Simulation summary

orthorhombic CdIn3AsSe4 [C2221] by r2SCAN+rVV10 => volume 28.4 Å³ per atom
La4Be5B11O27F [P1] by r²SCAN => bulk modulus 165 GPa
orthorhombic Sc3ZrN4 [Cmmm] by r²SCAN => computed band gap 0.00 eV
monoclinic RbHf6(CN2)2F21 [C2/m] by r2SCANh => electronic permittivity 2.41, lowest optical vibration at Γ 34 cm⁻¹, highest vibration at Γ, with the longitudinal shift 2329 cm⁻¹
Cu2FeAlO4 [P-3m1] by HSE06 (remark: with a line 94% as strong at 341 cm⁻¹) => strongest infrared line in HSE06 439 cm⁻¹
rhombohedral Zn2BeFeSi2O8 [R3] by r2SCAN+U => shear modulus 44 GPa, Young's modulus 119 GPa
orthorhombic CaNb2O4 [Pbcm] by r²SCAN => computed Kane energy of the transition across the least direct gap 1.46 eV
trigonal Ti3CdC2 [P3m1] by r²SCAN => density 5.78 g/cm³, energy above competing phases 41 meV/atom, cohesive energy 5.80 eV/atom, states at Fermi level 0.44 per eV per atom
tetragonal Ta2N [P42/mnm], (210)-oriented surface by r²SCAN (remark: perhaps lowered by a distortion) => surface energy 2.54 J/m²
orthorhombic CdGeTe2 [Pnma] by r2SCAN+rVV10 with independent particles and HSE06's gap, at long wavelengths => long-wave birefringence by independent particles 0.481, long-wave refractive index by independent particles 3.34
1T-TiTe2 [P-3m1] by r²SCAN => computed band gap 0.00 eV [lab value: band gap 0 eV (metallic, no gap)]
cubic SiO2 [Ia-3d] by r²SCAN => shear modulus 35 GPa, Young's modulus 94 GPa [lab value: SiO2 (amorphous): Young's modulus 70 GPa (bulk); SiO2 (amorphous, fused silica): shear modulus 31.4 GPa]
tetragonal CdIn [P4/nmm], (001)-oriented surface by r2SCAN+rVV10 => work function 4.28 eV
hexagonal ZrTe [P-6m2] by r2SCAN+rVV10 => volume 24.0 Å³ per atom [lab value: volume 23.68 Å³/atom (diffraction)]
rhombohedral Cu4Sn3 [R-3m] by r²SCAN => net magnetic moment 0.00 μB per atom
hexagonal ordered Zr0.75Ti0.25N [P-6m2] by PBEsol => shear modulus 169 GPa, Young's modulus 420 GPa
tetragonal Cu2Pd3O5 [P42/m], temperature: 300 by Boltzmann equation in r2SCAN+U (remark: without scattering by spins) => mean lattice thermal conductivity in r2SCAN+U at 300 K 47.9 W/(m K), lattice thermal conductivity in its worst direction at 300 K by the Boltzmann equation in r2SCAN+U 46.33 W/(m K), ratio of the best direction's lattice thermal conductivity to the worst's at 300 K by the Boltzmann equation in r2SCAN+U 1.05
monoclinic Mn2Ti3GeO12 [C2/m] by r2SCAN+U => largest atomic moment 2.61 μB, magnetisation 0.00 T, lead of parallel spins over the best other order -4 meV per magnetic atom
tetragonal NaCa2Ga2N2F [I4/mmm], spin-orbit: if heavy by r²SCAN => resistivity at 300 K of a square wire 8 nm wide in r2SCAN, with any correction for spin-orbit coupling 21.7 μΩ cm
PbTiO3 [R3m] by DD-r2SCANH with spin-orbit coupling => excess of the least direct gap over the band gap by DD-r2SCANH 0.08 eV
KBa6Ag3Te14 [P63/mcm] by r2SCAN+rVV10 => bulk modulus 36 GPa
6H-BaRuO3 [P63/mmc], (0001)-oriented surface by r²SCAN => surface energy 1.26 J/m²
hexagonal Mg2ZnN2 [P63/mmc] by r²SCAN => net magnetic moment 0.00 μB per atom
CuCdAuSiTe4 [Pc] by phonons at Γ and the response to a field (r2SCAN+rVV10) => static permittivity, as AMSET was given it 13.4, polar phonon's effective energy 14 meV